First-principles data

HSEsol gives Na2TlPO4 (I-42m, No. 121) a calculated minimum vertical band gap of 4.712 eV. DD-r2SCANH gives In2BiSbS2 (Cm, No. 8) (-2% uniaxial strain along [010]) a calculated minimum vertical band gap of 1.662 eV. B1WC gives Ga2O3 (R3m, No. 160) a calculated minimum vertical band gap of 3.421 eV. In experiments on Ga2O3 (β, C2/m), the smallest direct gap is 4.9 eV (ARPES). HSE06 hybrid DFT predicts that ordered Hg0.2Zn0.8S (I-4, No. 82) has a calculated minimum vertical band gap of 2.575 eV. HSE06 hybrid DFT predicts that cubic perovskite CsMgCl3 (Pm-3m) has a calculated minimum vertical band gap of 5.672 eV. Experimentally, CsMgCl3 (P63/mmc) has a band gap of 8.5 eV. r2SCAN meta-GGA gives B7AlN8 (P3m1) a calculated minimum vertical band gap of 5.228 eV. HSE06 hybrid DFT predicts that Cd2InPN4 (Pmn21) has a calculated minimum vertical band gap of 1.429 eV and a hole effective mass mh* harmonically averaged over directions of 1.076 m0. vdW-DF3-opt1 predicts that ordered Mg0.5Hg0.5S (I-42d, No. 122) has a calculated minimum vertical band gap of 1.175 eV. DD-RSH-CAM gives Y2TeSeF2 (C2/m, No. 12) (+1% biaxial strain in the (010) plane) a calculated minimum vertical band gap of 1.942 eV. GW (G₀W₀@HSE06) predicts that KB3S5 (P1) (+2.4% uniaxial strain along [010]) has a calculated minimum vertical band gap of 4.766 eV. BLYP gives ordered K0.5Rb0.5TlO (Cm, No. 8) (-1.6% biaxial strain in the (010) plane) a calculated minimum vertical band gap of 1.784 eV. PBEsol+U gives ZrSnO4 (Cmmm) a calculated minimum vertical band gap of 1.962 eV.